We ran r2SCAN+rVV10 on MgIn4P4Te (No. 1) and found that its V/N is 27 Å³ per atom. We ran GGA-PBEsol on CaCeNb2O8 (No. 5) and found that its V/N is 12 Å³ per atom. We ran GGA-PBEsol on Hf4MoN2 (No. 139) and found that its V/N is 15 Å³ per atom. We ran r2SCAN+rVV10 on Cs2LiPd3RhTe6 (No. 166) and found that its V/N is 29 Å³ per atom. When Hf4C3N (R-3m) is calculated with r²SCAN, the V/N is 12 Å³ per atom. We ran r2SCAN+rVV10 on rubidium tetraiodozincate (No. 11) and found that its V/N is 43 Å³ per atom. When Rb2TlCdGaSe4 (No. 19) is calculated with r²SCAN, the V/N is 32 Å³ per atom. We ran r²SCAN on LiMgScTeSe2 (R3m) and found that its V/N is 24 Å³ per atom. When Bi12PtIr15Sb5S15 (No. 146) is calculated with r2SCAN+rVV10, the V/N is 20 Å³ per atom. We ran HSE on SrGe2O5 (No. 55) and found that its V/N is 12 Å³ per atom. We ran r2SCAN+rVV10 on ordered Ga0.5Al0.5N (No. 33) and found that its V/N is 11 Å³ per atom. We ran HSE on ordered Ge0.25Si0.75C (No. 121) and found that its V/N is 11 Å³ per atom. We ran HSE on silicon carbide (No. 61) and found that its V/N is 11 Å³ per atom. In experiments on SiC (24-layer polytype, R3m), the volume is 10.37 Å³/atom (diffraction). When Cu2F (R-3m) is calculated with optB86b-vdW, the V/N is 11 Å³ per atom. We ran r2SCAN+rVV10 on magnesium tin nitride (No. 166) and found that its V/N is 11 Å³ per atom. When Sc2HfB6 (No. 166) is calculated with r2SCAN+rVV10, the V/N is 10 Å³ per atom.